Calculated properties

Q: What does SevenNet-0+D3(BJ) (machine-learned potential) give for ferroelectric LiNbO₃ (space group R3c)?
A: The atomic volume is 10.8 Å³ per atom.
In the lab, LiNbO3 (R3c) shows a volume of 10.62 Å³/atom (293 K, diffraction).

Q: What does DFT-LDA give for GeSi₃C (space group R3m)?
A: The D(E) averaged from about 0.2 eV below to about 0.2 eV above EF is 0.111 states/eV per atom.

Q: What does GGA-PBEsol give for intermetallic Na₂Mg₅Sn₃ (space group I4/mmm)?
A: The D(E) averaged from about 0.2 eV below to about 0.2 eV above EF is 0.328 states/eV per atom.

Q: What does DFT-LDA give for titanium cobalt nickel silicide (TiCoNiSi₆) (space group P3m1) ([0001]–[112̄0] shear strain: +4.5%)?
A: The calculated band-gap energy is 0.00 eV.

Task: estimate the MACE-MPA-0 (machine-learned potential) result for manganese gold indium carbide (Mn₆AuInC₂) (space group P4/mmm).
Answer: lowest ω_opt(Γ) (< 0 if imaginary) 87.59 cm^-1

Task: estimate the GGA-PBE result for ordered IrNiGe₀.₅Si₀.₅ (space group P6̄m2).
Answer: atomic volume 12.8 Å³ per atom

Task: estimate the GGA-PBEsol result for intermetallic NbW₃ (space group Pm3̄m).
Answer: D_calc 16.22 g/cm³, mean nearest-neighbor separation 2.857 Å, lattice constant a 4.040 Å and avg. NN distance at the W site (12 neighbors) 2.857 Å

Q: What does PBE+D3(BJ) give for ordered Sn₀.₅Si₀.₅O₂ (space group C2) (under 4 GPa) (remark: doubtful)?
A: The orientationally averaged effective hole mass (harmonic average) is 3.515 m_0.

Q: What does DFT-LDA give for manganese telluride (MnTe₂) (space group Pa3̄)?
A: The D(E) averaged from about 0.4 eV below to about 0.4 eV above EF is 0.794 states/eV per atom, the spin polarization near EF is -27.03 % and the largest on-site spin moment is 3.273 μ_B.
When MnTe2 (Pa-3) is measured, the ordered moment is 5 μB (pyrite, for Mn).

Q: What does WC give for ordered Zr₀.₂₅Ti₀.₇₅O₂ (space group C222) (remark: doubtful)?
A: The orientationally averaged effective hole mass (harmonic average) is 2.573 m_0.

Task: estimate the PET-MAD-S 1.6+D3(BJ) (machine-learned potential) result for Al4P3Sb (space group R3m) (-1% uniaxial strain along [0001]).
Answer: energy relative to the unstrained structure 1.005 meV/atom and uniaxial stress (tension positive) -1.392 GPa

Task: estimate the vdW-DF-C09 result for 4H-SiC (space group P6₃mc).
Answer: atomic volume 10.6 Å³ per atom
Experiment gives SiC (27-layer polytype, R3m) a volume of 10.34 Å³/atom (diffraction).